First-principles data

## CuAu-type InCuS$_2$
DFT (PBEsol) results
formation energy per atom: -0.52 eV/atom
observed: InCuS2 (I-42d): formation enthalpy -222 kJ/mol (give or take 0.034, from 902 to 1,110 K, by Knudsen-cell mass spectrometry)

## Al3Ga3P2As2Sb2 (Pc), 2 + 2 superlattice
DFT (PBEsol) results
formation energy per atom: -0.29 eV/atom

## CsLuS$_2$ (cesium lutetium sulfide) (R-3m)
r2SCAN meta-GGA results
formation energy per atom: -2.09 eV/atom

## WAlN2 (P3m1)
DFT-LDA results
formation energy per atom: -0.94 eV/atom

## cubic Laves phase V$_2$Zr
WC results
remark: doubtful: it includes the strain energy of another functional's geometry
formation energy per atom: 0.04 eV/atom

## Au-Cu-Sn compound AuCuSn$_2$ (Pmma)
DFT (PBEsol) results
formation energy per atom: -0.13 eV/atom

## Y$_2$TaNbO$_8$ (yttrium tantalum niobium oxide) (P-4m2), m/n superlattice, m = 1, n = 1
DFT (PBEsol) results
remark: doubtful: it includes the strain energy of another functional's geometry
formation energy per atom: -3.21 eV/atom

## Bi$_2$ScFeO$_6$ (bismuth scandium iron oxide) (R3), m/n superlattice, m = 1, n = 1
r2SCAN meta-GGA results
remark: doubtful: it includes the strain energy of another functional's geometry
formation energy per atom: -2.02 eV/atom

## ScIn$_2$GaN$_4$ (scandium indium gallium nitride) (R-3m)
DFT (PBEsol) results
formation energy per atom: -0.42 eV/atom

## Ga$_2$In$_2$Sb$_3$As (Cm), m/n superlattice, m = 1, n = 1
SCAN results
remark: doubtful: it includes the strain energy of another functional's geometry
formation energy per atom: -0.16 eV/atom

## In2AlGaSSe3 (P3m1), 2 + 2 superlattice
PBE+D3(BJ) results
formation energy per atom: -0.56 eV/atom

## Sn$_2$ZrRuO$_6$ (tin zirconium ruthenium oxide) (R3m)
DFT (PBE) results
formation energy per atom: -1.68 eV/atom